## trigonal Cd2Hg2SSe3 (P3m1)
PET-OMAD-S (machine-learned potential) results
elastic stiffness c44: 12.31 GPa
Poisson's ratio (Voigt–Reuss–Hill average): 0.377
polycrystalline P-wave velocity: 3.246 km s⁻¹
S-wave velocity of the polycrystalline material: 1.445 km s⁻¹
Debye temperature from elastic constants: 160.6 K

## tetragonal GeRh2Zn (P4/mmm)
PBEsol+DMFT results
highest long-lived on-site d-electron moment in the paramagnetic (PM) phase: 0.032 μB
largest instantaneous d-shell moment m_inst: 1.128 μB
quasiparticle mass enhancement: 1.090

## hexagonal AsBaPt (P-6m2)
r2SCAN+D3(BJ) results
V/N: 26 Å³/atom

## tetragonal O6ScSr2Ta (P4/mmm), in the Ba2ScTaO6 lattice
DFT-PBEsol results
theoretical direct gap Eg,dir: 2.919 eV

## zinc-blende boron phosphide (F-43m), +2% axial strain in the [110] direction
optPBE-vdW results
theoretical band gap: 1.2 eV
experiment: unstrained BP (F-43m): band gap 2.1 eV

## tetragonal HfSbSc (P4/nmm)
HSEsol+SOC results
V/N: 22 Å³/atom

## tetragonal AlGaLi2O4 (I-4)
WC results
enthalpy of formation: -2.5 eV/atom

## trigonal BaO9Sn2Sr2Ti (P3m1)
DFT-PBEsol results
bulk modulus: 164 GPa

## tetragonal AgBrK2O (P4/mmm)
MACE-MPA-0 (machine-learned potential) results
elastic stiffness c44: 10.64 GPa
Poisson's ratio (Voigt–Reuss–Hill average): 0.253
polycrystalline P-wave velocity: 3.521 km s⁻¹
S-wave velocity of the polycrystalline material: 2.026 km s⁻¹
Debye temperature from elastic constants: 224.3 K

## triclinic Br4GaHg (P-1), pressurized to 1.5 GPa
rVV10 results
remark: without LO-TO splitting
highest phonon wavenumber at q = 0 (without LO–TO splitting): 276 cm⁻¹

## cubic germanium dioxide (Pa-3)
DFT-PBEsol results
V/N: 9 Å³/atom
experiment: GeO2 (P42/mnm): volume 9.20 Å³/atom (diffraction)

## orthorhombic Au2Ba2Sn (Immm), +3% biaxial strain parallel to (100), zero out-of-plane strain
DFT-PBEsol results
remark: without LO-TO splitting
highest phonon wavenumber at q = 0 (without LO–TO splitting): 92 cm⁻¹